Calculated properties

When Cd3CuO4 (C2/m, #12) is calculated with MACE-MPA-0 (machine-learned potential), the volume is 12.8 Å3/atom.

When ordered Ga0.5Al0.5Bi (P-4m2, #115) is calculated with PBE+D3, the volume is 32.7 Å3/atom.

When SnPt2Sb2Te6 (R3m) is calculated with rev-vdW-DF2, the volume is 27.6 Å3/atom.

When 4H-silicon carbide (P6_3mc, #186) ((10-10) in-plane biaxial strain of +1%) is calculated with MACE-MPA-0 (machine-learned potential), the volume is 10.7 Å3/atom. Experiment gives unstrained SiC (R3m) a volume of 10.33 Å³/atom (diffraction).